VBO4 [I-4] by r2SCAN+rVV10 -> cell volume per atom 13.2 Å³ per atom
Rb5As2Br2 [Cmce] by r2SCAN+rVV10 -> E_form -1.17 eV/atom
chalcopyrite CuGaTe2 [I-42d], (110) surface by RPBE (remark: on (110), C nearest to Ga, O to Ga and Te) -> E_ads(dissociated CO2, adjacent fragments, RPBE) 2.14 eV
zinc silicon nitride (ZnSiN2) [Pmc21] by HSE -> total magnetic moment per atom 0.00 μB/atom
Ni20Zn3B6 [Fm-3m] by r²SCAN -> cell volume per atom 9.7 Å³ per atom [observed: volume 10.14 Å³/atom (diffraction)]
RbSb2Se4 [P-1] by r2SCAN+rVV10 (remark: no self-trapped carrier was found) -> self-trapping energy of the hole polaron 0.00 eV
tetraphosphorus hexaoxide (P4O6) [P21/m] by HSE06+D3 -> calculated minimum vertical gap between the valence and conduction bands 4.91 eV, calculated density 2.44 g/cm³, signed distance to the hull of all other phases (positive above) 176 meV atom⁻¹ [observed: density 2130 kg/m³ (298 K)]
tetragonal YOF [P4/nmm] by r²SCAN -> K_0 136 GPa